## Ho2AlGe2 (space group Immm, #71), (0 1 0) facet
DFT-r2SCAN results
WF: 4.2 eV

## LaNiZn (space group C2/m, #12), (1 0 0) facet, spin-restricted
DFT-r2SCAN results
surface formation energy: 0.7 J/m^2

## Sr4Sm4Ga3AlO16 (space group P-1, #2)
DFT-HSE06 results
remark: 4f levels left out
theoretical band gap: 5.5 eV

## YZrWOs3 (space group P63mc)
DFT-r2SCAN results
formation energy per atom: -0.3 eV atom⁻¹

## BiCu2SbS4 (space group Pmn2_1, #31)
r2SCAN+rVV10 results
crystal density: 5.79 g/cc
E_hull (compound itself excluded from the hull): 20 meV/atom
atomisation energy per atom: 3.59 eV atom⁻¹

## Co16Al15B (space group C2/m, #12)
DFT-r2SCAN results
volume per atom: 11 Å^3/atom

## GaAl6Sb7 (space group R3, #146)
DFT-HSE06 results
theoretical smallest direct gap: 2.07 eV
bandgap calculated with spin–orbit coupling (SOC): 1.47 eV

## Li3CaYSiN4 (space group C2/m, #12)
DFT-r2SCAN results
theoretical band gap: 2.0 eV

## BaSr2Mg2Cu2P4 (space group P-3m1, #164)
DFT-HSE06 results
magnetic moment per atom: 0.0 μ_B/atom

## V3Mn5Si16 (space group I4/mmm, #139)
DFT-r2SCAN results
formation energy per atom: -0.3 eV atom⁻¹

## CaBi7Cu7TcO8Se8 (space group Pm)
DFT-r2SCAN results
formation energy per atom: -0.8 eV atom⁻¹

## Zn4In2O7 (space group P6_3/mmc, #194)
DFT-HSE06 results
theoretical smallest direct gap: 2.27 eV

## Sc2ZrC2Bi2 (space group R-3m, #166)
r2SCAN+D4 results
G: 32 GPa
modulus of elasticity in tension: 82 GPa

## GeAs2O7 (space group P-1, #2)
DFT-r2SCAN results
crystal density: 4.26 g/cc
E_hull (compound itself excluded from the hull): -17 meV/atom
atomisation energy per atom: 4.32 eV atom⁻¹

## InAl4N5 (space group Cmc21), (010) surface
DFT-r2SCAN results
valence band maximum below the vacuum level: 5.5 eV

## Zn4In8Se15S (space group R3m, #160)
DFT-r2SCAN results
crystal density: 5.76 g/cc
E_hull (compound itself excluded from the hull): 42 meV/atom
atomisation energy per atom: 3.07 eV atom⁻¹

## Mg5Zn2O7 (space group Pmmn, #59)
DFT-r2SCAN results
theoretical band gap: 3.0 eV

## Ti16C5N3 (space group Cm, #8)
DFT-r2SCAN results
formation energy per atom: -1.0 eV atom⁻¹

## CaBi2O6 (space group P-31m)
DFT-HSE06 results
theoretical smallest direct gap: 2.83 eV
bandgap calculated with spin–orbit coupling (SOC): 2.70 eV

## Bi16Ge2Si10O47(O2) (space group P1, #1)
DFT-HSE06 results
theoretical band gap: 5.0 eV

## ZnHfTiO5 (space group Pmma, #51), (0 1 1) facet
DFT-r2SCAN results
valence band maximum below the vacuum level: 7.1 eV

## Pt2In3 (space group P-3m1, #164)
RPBE results
remark: on (01−11)
E_pzc from RPBE: -0.77 V
EDL capacitance calculated with the RPBE functional: 16.8 μF/cm²

## wolframite-type gallium orthotantalate (space group P2/c, #13)
an optimally tuned hybrid with spin-orbit coupling results
theoretical band gap: 5.7 eV
experiment: band gap = 4.61 eV (powder, diffuse reflectance)

## Y7Ir6 (space group R-3m, #166)
DFT-r2SCAN results
crystal density: 10.66 g/cc
E_hull (compound itself excluded from the hull): -11 meV/atom
atomisation energy per atom: 6.38 eV atom⁻¹
Fermi-level density of states: 0.26 per eV per atom